Calculations on a (101̄0)-oriented film of CaMg₂ (approx. thickness 11 Å, Sr instead of the outermost Ca) with DFT-PBEsol (remark: doubtful) yield a DOS near E_F (about ±0.2 eV) of 0.841 states/eV per atom. With optB86b-vdW, we obtain for a 2D form of tetragonal ordered CuS₀.₅Te₀.₅ (No. 99) (4-layer stack) (remark: doubtful) a work function of 5.04 eV. With GFN1-xTB (tight binding), we obtain for a sheet of ZrSeS (remark: doubtful: the cell and its end members may not have kept one structure) a ΔE_mix vs. isostructural 2D ZrS₂ and 2D ZrSe₂ of -20.84 meV/atom. Calculations on the (010) surface of NiSi (Pmmn) (6.5 Å film) with vdW-DF2 yield a work function of 4.77 eV. As measured, NiSi (Pnma) has a work function of 4.84 eV. With DFT-PBE, we obtain for a neutral vacancy on the Ta sublattice in cubic perovskite potassium tantalum oxide (40 atoms/cell) (remark: doubtful: the moment doesn't fit the electron count, so bands are partly filled on this k-mesh) a net μ_spin per cell of 4.837 μB and a largest atomic spin magnetic moment of 0.493 μB. Calculations on a neutral interstitial O atom in rhombohedral FeNi (No. 166) (32 atoms/cell) with DFT-PBEsol yield a max. displacement of host atoms of 0.130 angstrom. Calculations on a neutral Ge vacancy in AuGaGeTe4 (I-4) (35-atom cell) with DFT-PBE yield an average outward relaxation of the first-neighbor shell around the defect of -0.183 angstrom and a max. displacement of host atoms of 0.183 angstrom. With RPBE, we obtain for the (100) facet of orthorhombic B₂FeNi (No. 31) (4.6 Å thick layer) (remark: doubtful) a work function of 4.92 eV. Calculations on tetragonal ordered Hf₀.₂₅Zr₀.₅Ti₀.₂₅O₂ (No. 82) with DFT-PBEsol yield a unit-cell edge length a of 5.011 angstrom and a lattice parameter c of 10.36 angstrom. With optB88-vdW, we obtain for a (101̄0)-oriented film of platinum ditelluride (PtTe₂) (~14 Å thick) a work function of 5.04 eV. Calculations on Sc2TiSiO7 (Cm) with DFT-PBE (remark: doubtful) yield a conduction-band effective mass of 3.31 m_0. Calculations on trigonal AsO₁₂Pb₂Sb₃ (No. 149) with SevenNet-l3i5 (machine-learned potential) yield a G_VRH of 42.61 GPa, a VRH-averaged elastic modulus E of 111.2 GPa, a frequency of the highest optical mode at Γ in the computed cell of 655.9 1/cm, a VRH Poisson's ratio of 0.305, a longitudinal acoustic velocity (polycrystalline average) of 4.817 km s⁻¹ and a polycrystalline transverse sound velocity of 2.553 km s⁻¹. With PET-MAD-S 1.6 (machine-learned potential), we obtain for a neutral Ru vacancy (next to 1 Ge, 6 Ru and 6 Si) in Ru4GeSi3 (R3) (32-atom cell, from the pure elements) a defect formation energy of 1.68 eV. With DFT-PBEsol, we obtain for orthorhombic indium(II) selenide (InSe) (No. 58) a cell volume per atom of 25.5 Å³ per atom. Calculations on a 2D form of monoclinic ordered W₀.₅Mo₀.₅S₂ (No. 8) (number of layers: 1) with vdW-DF-cx yield a VBM depth below vacuum of 5.99 eV. With DFT-PBE, we obtain for P substituting for S in wurtzite ZnS (P63mc) (5.56% P) a unit-cell edge length a of 3.841 angstrom, a lattice parameter c of 6.336 angstrom, a mean dopant-site bond length (CN = 4) of 2.326 angstrom and a change in cell volume per atom of 0.179 %. With DFT-PBE, we obtain for a neutral vacancy on the O sublattice (site 2 of 4) in rhombohedral CdO₆Zn₅ (No. 146) (relative to the pure elements, supercell of 24 atoms) (remark: doubtful: it includes the strain energy of another functional's geometry) a defect formation energy of 2.80 eV. Calculations on a 2D form of PbS₂SeSn with SevenNet-0 (machine-learned potential) (remark: doubtful: it includes the strain energy of another functional's geometry) yield an E_form of -0.37 eV atom⁻¹. Calculations on the (111) surface of bcc Fe (Im-3m) (6.5 Å film) with DFT (LDA) yield a work function of 3.89 eV. Experimentally, it has a work function of 4.81 eV ((111) face). With DFT-PBEsol, we obtain for orthorhombic Mg₆S₃SeTe₂ (No. 25) a unit-cell edge length a of 4.248 angstrom, a b-axis length of 4.249 angstrom and a lattice parameter c of 17.52 angstrom. Calculations on zinc-blende cadmium(II) selenide with bond-order (force field) yield a G_VRH of 18.51 GPa, a VRH-averaged elastic modulus E of 49.69 GPa, an elastic stiffness c11 of 70.57 GPa, an elastic stiffness c12 of 43.51 GPa, an elastic stiffness c44 of 22.83 GPa and a VRH Poisson's ratio of 0.342. Measurements on CdSe (F-43m) find a Young's modulus of 53 GPa (film, on GaSb (211)B substrate, nanoindentation). Measurements on CdSe (P63mc) find a shear modulus of 15 GPa (polycrystal, 298 K) and a Poisson's ratio of 0.37. With DFT (LDA), we obtain for the (010) facet of monoclinic ordered In₀.₂₅Al₀.₅Ga₀.₂₅As₀.₇₅Sb₀.₂₅ (No. 8) (6.2 Å thick layer) a VBM depth below vacuum of 5.19 eV. With DFT-PBE, we obtain for rhombohedral ordered Sn₀.₁₂₅Ge₀.₆₂₅Si₀.₂₅ (No. 160) a DOS near E_F (about ±0.4 eV) of 0.053 states/eV per atom. With DFT-r2SCAN, we obtain for the (001) surface of MnP-type PdGe (Pnma) (12.7 Å film) (remark: doubtful: it includes the strain energy of another functional's geometry) a specific surface energy of 1.32 J/m^2.